First-principles data

## Ga2YN3 (No. 8)
PBEsol results
cell volume per atom: 13.4 Å³/atom

## Ba2SbI (No. 123)
PBE results
lowest zone-center optical phonon frequency (negative if imaginary): 36.33 1/cm

## Cs2Sn2Cl3Br3 (Pmm2), +2.4% biaxial strain in the (001) plane
r²SCAN results
average electron effective mass: 0.25 m0

## TiSiC2 (No. 160), [11-20] axis strained uniaxially by +0.8%
HSE06+D3(BJ) results
remark: doubtful: the k-points may have missed a band edge, or a crossing of bands
calculated VBM–CBM gap: 2.04 eV

## Sc2SnSe4, ultrathin sheet
rev-vdW-DF2 results
average nearest-neighbor distance: 2.678 Å
thickness t measured between outermost atomic centres: 10.87 Å
lattice constant a: 3.860 Å
average of the 6 shortest interatomic distances from the Sc site: 2.727 Å

## CoPdOS (No. 160)
PBEsol results
formation enthalpy: -0.56 eV per atom

## WNbO5 (No. 47)
WC results
DOS within ~0.4 eV of E_F: 0.307 states/eV per atom

## SnSiS2Se2, sheet
LDA results
remark: doubtful
CBM depth below vacuum: 6.12 eV

## HgYCsSe3 (No. 63), biaxial ε_∥ = +1%, (001) plane
r²SCAN results
average electron effective mass: 0.27 m0

## Sn2SSe, ultrathin sheet
MACE-MPA-0 (machine-learned potential) results
average in-plane Young's modulus Y_2D: 25.78 N/m

## In4S3Te3 (No. 12), biaxial ε_∥ = -1%, (100) plane
r²SCAN+rVV10 results
cell volume per atom: 27.6 Å³/atom

## SnSSe, ultrathin sheet, biaxial in-plane strain ε = +2%
SCAN results
elastic strain energy: 8.247 meV/atom
mean in-plane stress (σ_xx + σ_yy)/2 (negative in compression): 1.662 N/m

## Au3Cl2Br (No. 139)
PET-OMAD-S (machine-learned potential) results
formation enthalpy: 0.21 eV per atom

## NbRuSr2O6 (No. 123)
PBEsol results
cell volume per atom: 12.4 Å³/atom

## Ni4ScGe2 (No. 136)
PBE results
lattice constant a: 7.087 Å
lattice parameter c: 3.766 Å

## CaSn2ZnSe4 (P4mm), at 2 GPa
rVV10 results
DOS within ~0.2 eV of E_F: 0.249 states/eV per atom

## zinc-blende silicon carbide
RPBE results
orientationally averaged electronic relative permittivity ε_r,∞: 7.034
direction-averaged n(0): 2.652
linear birefringence (e-ray index minus o-ray index): 0.000
measured: electronic permittivity 6.52 (3C), refractive index 2.66 (beta, at 568 nm); SiC (hexagonal (synthetic moissanite), P63mc): size of the birefringence 0.043 (single crystal, at 589 nm)

## ScMg2SbO2 (No. 139), 4 GPa
r²SCAN results
cell volume per atom: 14.5 Å³/atom

## manganese aluminate spinel
optB86b-vdW+U results
max. atomic spin moment m_s: 4.560 Bohr magnetons
measured: ordered moment 3.91 μB (cubic, for Mn, 4.2 K)

## V4SrNa2O12 (No. 125), [110] axis strained uniaxially by -1.5%
PBEsol results
average lateral strain: 0.505 %

## InPbLi2 (No. 123)
PBE+D3 results
cell volume per atom: 20.2 Å³/atom

## HfTi2ZrN4 (P2/m)
PBE results
density: 8.098 g/cm³
average nearest-neighbor distance: 2.189 Å
lattice constant a: 5.384 Å
length of lattice vector b: 3.137 Å
lattice parameter c: 5.435 Å
angle β between the conventional lattice vectors a and c: 109.7 deg

## In4P2AsSb (No. 5)
PET-OMat-S (machine-learned potential) results
aggregate compressional wave velocity V_P: 4.016 km s⁻¹
polycrystalline shear wave velocity: 2.216 km s⁻¹
Debye temperature Θ_D from the average sound velocity: 237.7 K

## beta-yttrium disilicate, [001] axis strained uniaxially by +0.5%
PBE results
elastic strain energy: 0.112 meV/atom
uniaxial tensile stress (negative in compression): 0.594 GPa

## graphite (C) (P63/mmc), -0.8% biaxial strain in the (0001) plane
LDA results
elastic strain energy: 5.133 meV/atom
average of the two in-plane principal stresses (tension taken as positive): -10.87 GPa

## Hg3STe2 (No. 156), +1.5% [0001] uniaxial strain, lateral dimensions fixed
LDA results
elastic strain energy: 1.728 meV/atom
uniaxial tensile stress (negative in compression): 1.230 GPa

## Hf5S6Se4 (Cm), -1% biaxial strain in the (001) plane
HSE06@PBE results
calculated E_g (direct): 1.417 eV

## LuTiSi (P4/nmm)
r²SCAN results
lowest zone-center optical phonon frequency (negative if imaginary): 95.39 1/cm

## Al5YN6 (No. 156), biaxial ε_∥ = +3%, (11-20) plane
PET-OMat-S+D3(BJ) (machine-learned potential) results
cell volume per atom: 12.0 Å³/atom

## WMoS4 (P-6m2)
HSE06@PBE results
calculated VBM–CBM gap: 1.41 eV
measured: WMoS4 (alloy, P63/mmc): band gap 1.4 eV (photoluminescence at ambient conditions)

## yavapaiite-type MoBaP2O8, (001) biaxial strain, ε_∥ = +1.6%, ε_⊥ = 0
r²SCAN+rVV10 results
remark: doubtful
DOS within ~0.4 eV of E_F: 0.197 states/eV per atom
electron spin polarization in an energy window around E_F: 100 %

## alpha-germanium nitride
PBE results
average electron effective mass: 0.24 m0